Computed values

We ran MS-B86bl on monoclinic Zn2CdC3N6 (space group C2/m, #12) (remark: doubtful) and found that its direction-averaged hole mass m_h (harmonic mean) is 0.811 m₀.

We ran HISS on orthorhombic ScTaO4 (space group Pnc2, #30) and found that its computed energy gap is 6.12 eV.

We ran GGA-PBEsol on monoclinic Fr2Na3I2Br3 (space group C2/m, #12) and found that its computed energy gap is 3.50 eV.

We ran r2SCAN meta-GGA on tetragonal Cd5OSe4 (space group I-4m2, #119) and found that its lowest ω_opt(Γ) (< 0 if imaginary) is 30.53 cm^-1, its lattice thermal conductivity at room temperature, averaged over x, y and z is 2.909 W/(m·K), its lattice thermal conductivity κ_⊥ (normal to c) at room temperature is 3.331 W/(m·K) and its average lattice thermal conductivity of the isotopically pure crystal at room temperature is 2.943 W/(m·K).

As measured, MgO (Fm-3m) has a thermal conductivity of 36 W/(m K) (filler material). When MgO (space group Fm-3m) is calculated with r2SCAN meta-GGA, the lattice thermal conductivity at room temperature, averaged over x, y and z is 61.18 W/(m·K) and the average lattice thermal conductivity of the isotopically pure crystal at room temperature is 70.26 W/(m·K).

We ran DFT-LDA on orthorhombic RuAu5 (space group Cmmm, #65) and found that its density of states within about 0.2 eV of the Fermi energy is 1.002 states/eV per atom, its highest spin magnetic moment among all atomic sites is 0.001 Bohr magnetons and its spin polarization ratio near the Fermi energy is -28.50 %.

Experimentally, NaS (P63/mmc) has a formation enthalpy of -398 kJ/mol for Na2S2 (powder, 298.15 K, experimental value quoted from the National Bureau of Standards tables). When beta-NaS (space group P6_3/mmc, #194) is calculated with DFT-LDA, the E_f is -0.93 eV atom⁻¹.

We ran DFT-LDA on tetragonal B4AsBi3 (space group I-42m, #121) and found that its volume per atom is 17.9 Å3/atom.